- tetragonal mercury telluride (HgTe) (P42/mnm, tetragonal): Stillinger-Weber (force field) average volume per atom 36.3 Å³/atom; vs experiment: HgTe (F-43m): volume = 33.70 Å³/atom (diffraction)
- B5N3P2 (Cm): HSE06 hybrid DFT (remark: doubtful) computed energy gap 0.43 eV
- CaLu2AlO (P4/mmm): r2SCAN meta-GGA density 7.200 g/cm³, ⟨dNN⟩ 2.507 Å, a-axis lattice constant 4.620 Å, c-axis length 4.679 Å, average Lu-site bond length (2 nearest neighbors) 2.310 Å
- tetragonal HfTiGe2O8 (I-4, tetragonal), under an applied pressure of 4 GPa: GGA-PBEsol computed energy gap 2.73 eV
- Ti2MoAu (Fm-3m): sX-LDA computed energy gap 0.00 eV
- tetragonal Pb3S2Se (I4/mmm, tetragonal): GGA-PBEsol formation enthalpy -0.54 eV/atom
- trigonal Rh3NiGa2 (P-3m1, trigonal), shear strain of +1.5% between the [0001] and [11-20] directions: rMS-RPBEl density of states within about 0.2 eV of the Fermi energy 0.507 states/eV per atom, spin polarization near the Fermi level -47.16 %, largest local magnetic moment (spin contribution) 1.014 μ_B
- monoclinic SnPb2ZnSeTe3 (Pm, monoclinic): r2SCAN meta-GGA average bond length from Pb to its 2 closest atoms 2.954 Å, average bond length from Sn to its 2 closest atoms 2.909 Å
- TaZrV2N4 (Pmm2): GGA-PBEsol formation enthalpy -1.31 eV/atom
- orthorhombic NbRh2 (Cmmm, orthorhombic): GGA-PBEsol density of states within about 0.2 eV of the Fermi energy 0.628 states/eV per atom, GH 118.5 GPa, polycrystalline Young's modulus (Hill) 309.4 GPa, νH 0.305, vL (polycrystal) 6.123 km s⁻¹, polycrystalline shear wave velocity 3.242 km s⁻¹
- tetragonal YHfAu4 (P4/mmm, tetragonal): r2SCAN meta-GGA density of states within about 0.2 eV of the Fermi energy 0.283 states/eV per atom, intraband plasma frequency ωp (isotropic average) 3.871 eV, basal-plane Drude plasma energy ħω_p 4.438 eV, intraband plasma energy for polarisation parallel to the c axis 2.358 eV, (ρλ)_avg over directions 22.29 10⁻¹⁶ Ω m², ab-plane ρ × λ 17.03 10⁻¹⁶ Ω m²
- trigonal Sr3Ti2ZrO9 (P-3m1, trigonal): GGA-PBEsol (remark: without LO-TO splitting) highest-frequency Γ mode without LO–TO splitting 845 cm-1